Ge$_{5}$Si$_{3}$ [Pm, monoclinic] (+3.6% biaxial (001) strain at constant perpendicular cell length) was studied in r2SCAN, where its theoretical band gap equals 0.2 eV.
Sn$_{3}$PbSe$_{2}$Te$_{2}$ [Fmm2, orthorhombic] was studied in rMS-RPBEl, where its volume equals 31 Å³/atom.
Within r2SCAN+D3(BJ)-ATM, KNa$_{2}$POS$_{3}$ [Cm, monoclinic] ((001) in-plane biaxial strain of +3%) is found to have a theoretical smallest direct gap of 3.582 eV.
Within LDA, In$_{2}$CF$_{2}$ [P$\bar{3}$m1, trigonal] is found to have an energy of formation of -0.9 eV/atom.
Within MS-B86bl, D022 niobium trialuminide is found to have a volume of 16 Å³/atom.
Within HSE06, BaS$_{3}$ (barium trisulfide) [Aea2, orthorhombic] (uniaxial [010] strain of +2.4%, laterally clamped) is found to have a theoretical smallest direct gap of 2.219 eV. When BaS3 (P-421m) is measured, the optical gap is 2.6 eV (give or take 0.1, at room temperature, from a Tauc plot of transmittance, on a polycrystalline film).
Within r2SCAN+SOC, ZnAg [P$\bar{3}$m1, trigonal] is found to have a density of states within about 0.2 eV of the Fermi level of 0.265 states/eV per atom and a mean Fermi velocity of 10.35 10⁵ m/s.
Mg$_{2}$NiAu [Fm$\bar{3}$m, cubic] was studied in r2SCAN, where its density equals 8.141 g/cm³, its mean distance to the nearest neighbour equals 2.721 Å, its lattice constant a equals 6.285 Å and its mean distance from the Au site to its 8 nearest neighbours equals 2.721 Å.
GaAl$_{2}$PAs$_{2}$ [P3m1, trigonal] ((0001) in-plane biaxial strain of +2.4%) was studied in BLYP, where its theoretical smallest direct gap equals 1.085 eV.
AlB2-type yttrium diboride [P6/mmm, hexagonal] was studied in r2SCAN, where its resistivity from phonons at 300 K (in the basal plane) equals 14.05 μΩ cm, its resistivity from phonons at 300 K (along c) equals 15.49 μΩ cm, its electron-phonon coupling constant λ equals 0.411 and its electrons' mean free path at 300 K equals 9.714 nm. As measured, it has a resistivity of 39 μΩ cm (single crystal, in the basal plane, 293 K) and a resistivity of 39 μΩ cm (300 K).
Within PBEsol, ZrTiAs$_{2}$ [R$\bar{3}$m, rhombohedral] is found to have a resistivity times mean free path, ρλ (mean over directions) of 11.50 10⁻¹⁶ Ω m², a resistivity times mean free path, ρλ (in the basal plane) of 11.55 10⁻¹⁶ Ω m², a resistivity times mean free path, ρλ (along c) of 11.39 10⁻¹⁶ Ω m², a Poisson's ratio (Hill average) of 0.277, a longitudinal speed of sound in a polycrystal of 5.736 km/s and a transverse speed of sound in a polycrystal of 3.184 km/s.
Ra2LaOsO6 [Fm-3m] was studied in r2SCAN+rVV10 (remark: not the ground state), where its volume equals 16 Å³/atom.
MgHg3SeTe3 [R3m] (on the lattice of CdHg3SeTe3) was studied in PBEsol, where its theoretical band gap equals 0.0 eV.
Mg$_{2}$Pt$_{6}$C [Fm$\bar{3}$m, cubic] was studied in HSE06, where its energy of formation equals -0.6 eV/atom.
Nb$_{3}$C$_{2}$As [P6$_{3}$/mmc, hexagonal] was studied in r2SCAN, where its density equals 7.880 g/cm³, its mean distance to the nearest neighbour equals 2.292 Å, its lattice constant a equals 3.246 Å, its lattice constant c equals 17.45 Å and its mean distance from the Nb site to its first shell of neighbours equals 2.239 Å.
Within HSE06, RbNa$_{2}$P [Fm$\bar{3}$m, cubic] is found to have a theoretical band gap of 1.6 eV.